First-principles data

We ran r²SCAN, harmonic on wurtzite BeO (No. 186) and found that its min ω_opt(Γ) (r2SCAN, < 0 if imaginary) is 340 1/cm, its frequency of the top phonon branch at Γ at the r2SCAN level, ignoring LO-TO splitting is 897 1/cm, its lowest wavenumber of the cell-doubling phonons calculated with r2SCAN (negative if imaginary) is 240 1/cm, its most negative vibrational frequency with the r2SCAN meta-GGA (0 if all frequencies are real) is 0 1/cm, its phonon cutoff frequency from r2SCAN is 1112 1/cm and its first moment of the normalized r2SCAN phonon density of states is 630 1/cm. Experiment gives BeO (P63mc) a highest zone-centre phonon of 1097 cm⁻¹ (bromellite, Raman).
When the (11-20) surface of BaNiO3 (P63cm) (no spin) is calculated with r2SCAN, the surface energy per unit area is 0.69 J m-2.
We ran r²SCANh on BPSi2 (No. 122) and found that its calculated energy gap is 1.00 eV.
We ran G0W0@r²SCAN, with spin-orbit coupling where it matters, at 300 K on Al3GaN4 (No. 31) and found that its hole DOS effective mass (G0W0) is 1.87 mₑ.
When anatase O2Ti is calculated with r2SCAN, the net spin moment is 0.00 Bohr magnetons per atom.
When MgTa2O6 (P42/mnm) is calculated with r2SCAN, the cutoff MFP giving half of the total lattice thermal conductivity at room temperature by the BTE with the r2SCAN meta-GGA is 24.3 nm, the direction-averaged phonon thermal conductivity of the isotopically pure crystal at room temperature from the Boltzmann transport equation with r2SCAN is 6.80 W/(m·K) and the 4-phonon to total scattering rate ratio for heat-carrying modes (phonon BTE, r2SCAN, 300 K) is 12.8 %.
When Hg2ZnSe3 (Imm2) is calculated with HSE06, the calculated minimum direct energy gap is 0.51 eV.
We ran r²SCAN with independent particles and HSE06's gap, where absorption reaches 1 per μm on O6PbTi2 (No. 60) (remark: by direct transitions alone, 0.19 eV above the indirect gap) and found that its photon energy at α = 1 × 10⁴ cm⁻¹ is 3.62 eV.
We ran r2SCAN on AgDyIn2 (No. 139) and found that its λ_ep⟨(ħω)²⟩ with the r²SCAN functional is 38 meV² and its r2SCAN logarithmically averaged phonon energy ħω_log is 9.4 meV.
We ran r²SCAN+rVV10 on As3Ga4Sb (No. 215) and found that its net spin moment is 0.00 Bohr magnetons per atom.
When stoiberite (Cu5O10V2) is calculated with r²SCANh, the calculated energy gap is 2.21 eV. Experiment gives Cu5O10V2 (P21/c) a band gap of 2.03 eV (film, spectroscopic ellipsometry).
When GeHg2P4Si (No. 82) (temperature: 300, mass of: Hg, mass: 112.4) is calculated with Boltzmann equation in r²SCAN, with Hg's mass set to 112.4, the share of κ_lat due to interband phonon tunnelling at room temperature (r2SCAN, Boltzmann equation, mass substitution on one element) is 2.22 %, the four-phonon scattering fraction for heat-carrying modes at room temperature from the Boltzmann transport equation with r2SCAN and an altered atomic mass for one element is 21.2 %, the Λ_50 at room temperature (phonon BTE, r2SCAN, mass of one element changed) is 184.3 nm, the κ_ph,a (300 K, r2SCAN BTE, modified mass for one atomic species) is 3.73 W/(m·K), the b-direction κ_ph at room temperature from the Peierls–Boltzmann equation at the r²SCAN level, with one element assigned a different atomic mass is 3.73 W/(m·K) and the c-axis lattice thermal conductivity at room temperature from the Boltzmann transport equation in r2SCAN with the atomic mass of one element altered is 3.31 W/(m·K).
When As2CaMg2 (No. 164) is calculated with r2SCAN, the shear elastic modulus is 41 GPa and the Young modulus is 98 GPa.
When Rb2S7Sb4 (No. 14) is calculated with HSEsol, the average volume per atom is 28.0 Å³ per atom. In experiments on it, the volume is 28.39 Å³/atom (diffraction).
We ran r2SCAN on RbGe3As3 (Pnma) and found that its κ_L along a at room temperature (BTE, r2SCAN) is 0.85 W/(m·K), its BTE-calculated b-direction phonon thermal conductivity κ_ph at room temperature in r2SCAN is 4.54 W/(m·K), its c-axis κ_lat at room temperature from first-principles Boltzmann transport (r²SCAN) is 0.35 W/(m·K), its cutoff MFP giving half of the total lattice thermal conductivity at room temperature by the BTE with the r2SCAN meta-GGA is 14.9 nm, its direction-averaged phonon thermal conductivity of the isotopically pure crystal at room temperature from the Boltzmann transport equation with r2SCAN is 2.00 W/(m·K) and its 4-phonon to total scattering rate ratio for heat-carrying modes (phonon BTE, r2SCAN, 300 K) is 9.6 %.
When GeMgNa2O4 (No. 7) is calculated with HSE06, the calculated energy gap is 5.16 eV.